{"compound": "ZrTiSe4", "space_group": "P2/m", "system": "sheet, 3 layers", "method": "DFT (LDA)", "remark": "doubtful: it includes the strain energy of another functional's geometry", "cleavage energy Ecl [J/m2]": 0.31}
{"compound": "rock-salt magnesium selenide(001) slab", "space_group": "Fm-3m", "system": "slab thickness = 8.2 Å", "method": "DFT (r2SCAN)", "mean distance to the closest neighbouring atom [Å]": 2.674, "distance between the top and bottom atomic planes of the slab [Å]": 5.614, "minimum atomic pair distance r_min [Å]": 2.611}
{"compound": "BeNi", "space_group": "Pm-3m", "system": "(110) surface, 5.5 Å film", "method": "r²SCAN+rVV10", "workfunction [eV]": 5.16}
{"compound": "Co2Mo", "space_group": "I4_1/amd", "system": "with -1.2% equibiaxial strain applied parallel to (001)", "method": "DFT-PBEsol", "length of lattice vector a [Å]": 4.572, "c [Å]": 6.586}
{"compound": "chalcopyrite silver gallium selenide(110) slab", "system": "slab thickness = 8.4 Å", "method": "DFT-PBEsol", "electron affinity [eV]": 4.27}
{"compound": "Al4As3P", "space_group": "P-43m", "system": "neutral H interstitial, 32-atom cell", "method": "DFT-PBEsol", "remark": "doubtful: the moment doesn't fit the electron count, so bands are partly filled on this k-mesh", "net spin magnetization integrated over the cell [μB]": 0.777, "largest atomic spin magnetic moment [μB]": 0.089}
{"compound": "SrSi2 (strontium disilicide)", "space_group": "P4_332", "method": "PET-OMAD-S+D3(BJ) (machine-learned potential)", "atomic volume [Å^3/atom]": 21.9, "expt.": "volume = 23.04 Å³/atom (diffraction)"}
{"compound": "Mg6S4TeSe", "space_group": "P3", "method": "DFT-PBE", "remark": "doubtful", "orientationally averaged effective hole mass (harmonic average) [mₑ]": 0.734}